compound & space group & method & result & experiment \\
\hline
LiCuSb & P6$_{3}$mc, no. 186 & PBE+D3 & density of states within about 0.2 eV of the Fermi level 0.460 states/eV per atom & - \\
β′-ZnAg & - & DFT-PBEsol & density of states within about 0.2 eV of the Fermi level 0.240 states/eV per atom; mean Fermi velocity 14.14 10⁵ m/s; shear modulus (Hill average) 27.95 GPa; Young's modulus (Hill average) 77.60 GPa; elastic constant C11 123.7 GPa; elastic constant C12 111.8 GPa & C11 = 101.9 GPa (ultrasonic pulse-echo data of Matsuo 1980) \\